DFT results

crystal, symmetry, system, experiment, functional, result
Ba7B4S13, C2/c, -, -, r2SCAN+rVV10, mass per unit volume 3.84 g/cm³; decomposition energy (negative if stable) -22 meV/atom; cohesive energy of the solid 5.13 eV per atom
GaInCuAgTe4, I-4, -, -, "HSE06 with spin-orbit coupling where it matters, averaged at 300 K, over all directions", ⟨m_h*⟩ (HSE06) 0.42 mₑ
Ca3Pt4Al7, I4/mmm, "(001) surface, slab: large", -, r²SCAN, adsorption energy of OH calculated with the r²SCAN functional -1.82 eV; adsorption energy of OOH calculated with the r²SCAN functional 1.70 eV; r²SCAN relative adsorption energy ΔΔE_ads(OH − OOH) -3.521 eV
Th2CI3, C2/m, (60-1) surface plane, -, r2SCAN+D4, electron work function 3.55 eV
Ti4AlN3, P63/mmc, -, volume 11.33 Å³/atom (diffraction), PBEsol, atomic volume 11.1 A^3/atom
SnHgCu2Te2S2, C2, -, -, r2SCAN+rVV10, shear modulus 22 GPa; Young's modulus (Y) 58 GPa
FeAl7Si8O28, P1, -, -, r²SCAN, calculated band gap 1.99 eV
silicon monoselenide, Pmna, -, -, r²SCAN, E_form -0.33 eV per atom
Zn3HgTe4, Pmn21, -, -, DD-RSH-CAM with spin-orbit coupling, calculated band gap 1.68 eV
Ga7Li3, R-3m, -, -, r²SCAN, bulk modulus B 49 GPa
Al3PtZr2, R-3m, -, -, r²SCAN, mass per unit volume 7.36 g/cm³; decomposition energy (negative if stable) -16 meV/atom; cohesive energy of the solid 5.53 eV per atom; Fermi-level density of states 0.29 per eV per atom
Ru3Ba2O10, C2/m, -, -, r²SCAN, mass per unit volume 5.71 g/cm³; decomposition energy (negative if stable) 60 meV/atom; cohesive energy of the solid 5.09 eV per atom
RuCdTe4, P2/m, -, -, r²SCAN, shear modulus 18 GPa; Young's modulus (Y) 47 GPa
Al2Pd3, I4/mmm, -, -, r²SCAN, mass per unit volume 8.67 g/cm³; decomposition energy (negative if stable) 18 meV/atom; cohesive energy of the solid 4.75 eV per atom; Fermi-level density of states 0.30 per eV per atom
potassium oxalate, Pbam, -, "formation enthalpy -1.745 eV/atom (powder, 298.15 K, solution calorimetry)", r2SCAN+rVV10, E_form -1.72 eV per atom
SnGe7Si16S48, C2, -, -, r2SCANh, calculated band gap 2.74 eV
pyroxene MnSrGe2O6, -, (010) surface plane, -, r2SCAN+U, surface energy γ 0.83 J/m²
Nb3B2, P4/mbm, -, -, r2SCAN+rVV10, total magnetic moment per atom 0.00 Bohr magnetons per atom
InY2S, P63/mmc, (10-10) surface plane, -, RPBE, RPBE adsorption energy of N -1.03 eV
CoBa2O4, Pnma, (001) surface plane, -, r²SCAN, surface energy γ 0.58 J/m²
Ba2YB2O6Cl, P21/m, -, -, r²SCAN, mass per unit volume 4.47 g/cm³; decomposition energy (negative if stable) -12 meV/atom; cohesive energy of the solid 6.44 eV per atom
high-temperature clinoenstatite (magnesium metasilicate), C2/c, -, "MgSiO3 (enstatite, Pbca): band gap 8.8 eV (300 K, normal-incidence specular reflectance)", HSE06, calculated band gap 6.60 eV
AgZr7O16, P1, -, -, PBE0, calculated E_g^dir 3.10 eV; mass per unit volume 6.12 g/cm³; decomposition energy (negative if stable) 139 meV/atom
delafossite copper aluminum oxide, R-3m, -, -, DD-RSH-CAM with spin-orbit coupling, offset of the lowest direct gap above the band gap calculated with DD-RSH-CAM 0.89 eV
Al3Y2Si4, Cmce, (110) surface plane, -, r²SCAN, surface energy γ 0.87 J/m²
MoWB, Fmmm, (100) surface plane, -, the study of adsorption in HSE06+D4 (starting from r2SCAN's structures), adsorption energy ΔE_H calculated with HSE06+D4 -1.14 eV; adsorption energy ΔE_N calculated with HSE06+D4 -2.48 eV; E_ads(H) − E_ads(N) (HSE06+D4) 1.34 eV
In2S5, C2/m, -, -, r2SCAN+rVV10, mass per unit volume 3.92 g/cm³; decomposition energy (negative if stable) 224 meV/atom; cohesive energy of the solid 3.28 eV per atom
Al6Tc, Cmcm, -, -, LDA, total magnetic moment per atom 0.00 Bohr magnetons per atom
barium tellurite, P21/m, -, -, G0W0@r2SCAN, offset of the lowest direct bandgap above the fundamental bandgap in one-shot GW before excitonic corrections 0.04 eV
Ir2BaSi2, P21/c, (110) surface plane, -, RPBE, RPBE adsorption energy of C 2.97 eV
FeMnBiSrO6, R3, -, -, r2SCAN+U+rVV10, atomic volume 11.6 A^3/atom
Au2BaAs4, Fddd, (001) surface plane, -, r²SCAN, valence band maximum below the vacuum level 2.75 eV